DFT results

When HfV₃O₈ [Pc] (temperature: 300) is calculated with Boltzmann equation in r²SCAN+U (remark: without scattering by spins), the average κ_lat (r2SCAN+U, 300 K) is 3.50 W/m-K, the κ_lat along the lowest-conductivity axis (T = 300 K, BTE, r²SCAN+U) is 2.83 W/m-K and the ratio of κph along the most conductive direction to that along the least conductive (300 K, Boltzmann equation, r²SCAN+U) is 1.53. When ordered Ge₀.₅Si₀.₅As [P2/m] is calculated with r²SCAN, without spin-orbit coupling, averaged at 300 K, over all directions, the direction-averaged hole mass is 0.45 mₑ. When a Ta₃SeS₈(101) slab [P2₁/m] is calculated with r²SCAN+D3, the specific surface energy is 0.3 J/m^2. We ran r²SCAN+U on UWO₆ [P1̄] (without spin polarization) and found that its atomic volume is 16 Å3/atom. When NaIn2N2 [R-3m] is calculated with r²SCAN+rVV10, the ΔEf is 0.0 eV per atom. We ran r²SCAN on Ag2HgAsP [Cmc21] and found that its bulk modulus is 53 GPa. When a Cs₂RbInBiAs(010) slab [Ima2] is calculated with r²SCAN+rVV10, the specific surface energy is 0.2 J/m^2. When NbRhGe [F4̄3m] is calculated with r²SCAN+rVV10, the orientationally averaged coefficient of linear thermal expansion αL at 300 K from fully quasiharmonic r²SCAN calculations is 6.1 ppm/°C and the fraction of the positive contribution to thermal expansion canceled by modes with negative Grüneisen parameters at 300 K (r2SCAN) is 0.00 %. We ran r²SCAN on ZrNb₈ [P3̄1m] and found that its bulk modulus is 159 GPa. We ran r²SCANh on Cu₃SiSe₃ [R3̄] and found that its calculated smallest direct gap is 2.34 eV, its calculated band gap in the presence of spin-orbit coupling is 2.03 eV, its density ρ is 5.14 g/cc and its formation energy ΔEcp relative to the most competing phases is 109 meV/atom. When SiS₂F₁₂ [Pnnm] is calculated with r²SCAN+rVV10, the density ρ is 2.71 g/cc, the formation energy ΔEcp relative to the most competing phases is 2 meV/atom and the cohesive energy of the solid is 3.75 eV per atom. We ran r²SCAN+U on Y₂VO₅ [C2/c] (remark: the magnetic order is undecided) and found that its largest site-resolved magnetic moment is 0.71 Bohr magnetons, its net magnetization is 0.10 T and its E(lowest non-FM order) − E(FM) is 0.0 meV per magnetic atom. We ran HSE06 on In₃Ir₅S₁₂ [C2/c] and found that its calculated bandgap energy is 1.5 eV. We ran r²SCAN+U on CuPtO₂ [Pmmm] and found that its atomic volume is 12 Å3/atom. When RbV₃Mo₂O₁₄ [Cm] is calculated with r²SCAN, the calculated smallest direct gap is 2.58 eV. When ZnBe₂Te₃ [P6₃mc] is calculated with r²SCAN, the net magnetization is 0.0 Bohr magnetons per atom. When ordered GeAs₁.₅P₀.₅ [Cm] is calculated with HSE06, the net magnetization is 0.0 Bohr magnetons per atom. When silver tantalate (AgTaO₃) [R3̄c] is calculated with r²SCAN, the atomic volume is 12 Å3/atom. As measured, AgTaO3 (R3c) has a volume of 12.10 Å³/atom (diffraction). We ran DD-r²SCANH with spin-orbit coupling on t-hafnium dioxide and found that its Eg^dir − Eg (DD-r2SCANH) is 0.07 eV. When AgPd₂Al₅O₁₀H₂ [R3̄m] is calculated with r²SCAN, the elastic shear modulus is 81 GPa and the Young's modulus is 215 GPa. When Zr₂TiO₃ [P6̄2m] is calculated with r²SCAN, the density ρ is 6.33 g/cc, the cohesive energy of the solid is 6.93 eV per atom and the N(EF) is 0.041 per eV per atom. We ran r²SCAN on a CrSi₁₂As₆(011̄5) slab [R3̄] and found that its specific surface energy is 0.5 J/m^2. We ran r²SCAN+rVV10 on PbBiTe2 [R-3m] and found that its calculated bandgap energy is 0.0 eV. When Zn3BeB6O13 [R3m] is calculated with PBEsol, the net magnetization is 0.0 Bohr magnetons per atom. When BaLa₂Au₂ZnSb₄ [I4̄2d] is calculated with r²SCAN+rVV10, the density ρ is 8.37 g/cc, the formation energy ΔEcp relative to the most competing phases is 75 meV/atom and the cohesive energy of the solid is 4.06 eV per atom. When an Ir₂InP(001) slab [Pmmn] is calculated with r²SCAN, the specific surface energy is 1.3 J/m^2. When alpha-BiB3O6 [C2] is calculated with r²SCANh, the calculated bandgap energy is 5.2 eV. Experiment gives it a band gap of 4.55 eV (single crystal). We ran r²SCAN on a Nb₁₂Ge₃Sb(311) slab [Fm3̄] and found that its specific surface energy is 2.0 J/m^2. When Rh₃Sn₂Bi [P6mm] is calculated with r²SCAN, the atomic volume is 20 Å3/atom. When NaTaTeO6 [Imma] is calculated with r²SCAN, the density ρ is 5.25 g/cc and the cohesive energy of the solid is 5.20 eV per atom. We ran r²SCAN on Li3Pd4Be16Al [P-43m] and found that its atomic volume is 10 Å3/atom. We ran r²SCAN+rVV10 on the (210) surface of Be4SeS3 [P-43m] and found that its specific surface energy is 1.4 J/m^2.